DFT-r2SCAN gives MgAu2HfS4 (P2/m) (temperature: 300) a lattice thermal conductivity along c at 300 K by the Boltzmann equation in r2SCAN of 4.86 W/(m K).

DFT-HSE06 gives SbAs (P63mc) a volume of 40.6 Å³/atom. Experiment gives SbAs (R-3m) a volume of 25.35 Å³/atom (diffraction).

derived from Boltzmann transport at a constant relaxation time (r²SCAN's bands fitted to HSE06's, with spin-orbit coupling), and from Boltzmann transport with scattering in proportion to the density of states (r²SCAN's bands fitted to HSE06's, with spin-orbit coupling) gives HfTeSe (P2/m, monoclinic) (temperature: 300, bands: hse06) a Seebeck coefficient without doping at 300 K on which both models agree of 71 μV/K.

DFT-r2SCAN gives SiO2 (P-421m) a formation energy of -2.99 eV/atom. Experiment gives SiO2 (low quartz (α-quartz), P3121) a formation enthalpy of -910.9 kJ/mol (298 K).

DFT-r2SCAN predicts that LaMgZnNbN4 (P31) has a volume of 14.2 Å³/atom.

HSE06+D3 gives the lanthanum titanium oxide La2TiO5 (Pnma, orthorhombic) a magnetic moment of 0.00 μB/atom.

DFT-r2SCAN gives a (001) slab of gallium aluminum phosphide GaAl2P3 (Amm2, orthorhombic) (remark: may be polar) a surface energy of 1.00 J/m2.

DFT-PBEsol predicts that the titanium beryllium carbide Ti3BeC3 (P6_3/mmc, hexagonal) has a shear modulus of 101 GPa and a Young's modulus of 262 GPa.